First-principles data

[DFT (PBEsol)] Rb₂Na₂Mg₃ZnAs₄ [No. 42]: longitudinal sound speed in the polycrystalline material = 3.505 km/s, v_t (polycrystal) = 2.053 km/s, Debye temperature Θ_D from the average sound velocity = 229.4 K
[HSE06+BSE] Bi₂ScAlO₆ [No. 146]: 589 nm refractive index with excitonic contributions included = 2.596
[DFT (r2SCAN)] Be₃Zn₂SeTe₄ [No. 160], -0.75% strain applied along the [11-20] axis: cell volume per atom = 23.7 Å3/atom
[MACE-MPA-0 (machine-learned potential)] SrCaC2O6 [R-3]: cell volume per atom = 13.7 Å3/atom; vs measured: SrCaC2O6 (Pmc21): volume = 12.24 Å³/atom (diffraction)